Computed values

As measured, W2CoB2 (Immm) has a = 3.177 Å (quoted experimental cell, on the paper's own axes). With RPBE, we obtain for W2CoB2 (space group Immm) a lattice parameter a of 3.1991 Å, a unit-cell parameter b of 4.5897 Å and a c-axis length of 7.1399 Å.
Calculations on the gas-phase ion-pair formation e⁻ + MoMeF2 → MoF2⁻ + CH3⁺ + e⁻ with r2SCAN-D4//ωB97X-D3(BJ) (remark: not checked against measurements; a ground state's spin is unsure) yield a 0 K thermochemical threshold energy of 11.33 eV.
Calculations on a Cl atom (in Cl4Ta; bonded to Ta; accepting an H bond from O; one of 2 alike) of reacted TaCl5 (split into Cl4Ta (on In and O) and Cl (on Ga)) on amorphous InGaZnO4 with 6.9 OH groups/nm² (surface concentration Γ = 0.86 nm⁻²) with r2SCAN ΔSCF on r2SCAN+rVV10 geometries (remark: not checked against measurements; one small patch, and a learned potential made the glass; the surface is metastable, as it has a lower form; other products may be lower) yield a Cl 2p3/2 core-electron binding energy (CEBE) shift referenced to the mean CEBE of the inequivalent Cl atoms attached to Ta in an isolated TaCl5 molecule of -2.44 eV, an initial-state part of the Cl 2p3/2 shift (relative to Cl bonded to Ta in gaseous TaCl5, the mean over its unlike such atoms) of -1.54 eV and a final-state (screening) part of the Cl 2p3/2 shift (relative to Cl bonded to Ta in gaseous TaCl5, the mean over its unlike such atoms) of -0.90 eV.
With r²SCAN, we obtain for an In atom (bonded to 5 O; 3.44 Å from the defect) at an O vacancy (charge 0; the missing O was bonded to 1 In, 1 Ga and 1 Zn; nearest metals In at 1.4 Å, Zn at 1.9 Å, Zn at 2.7 Å, Ga at 3.1 Å and In at 3.4 Å) in amorphous In-Ga-Zn-O (In:Ga:Zn = 4:2:3) (remark: such values missed their lab check, which had only other elements; a learned potential made the glass) a ¹¹⁵In quadrupolar coupling constant C_Q of 214 MHz and a η (EFG) of 0.73.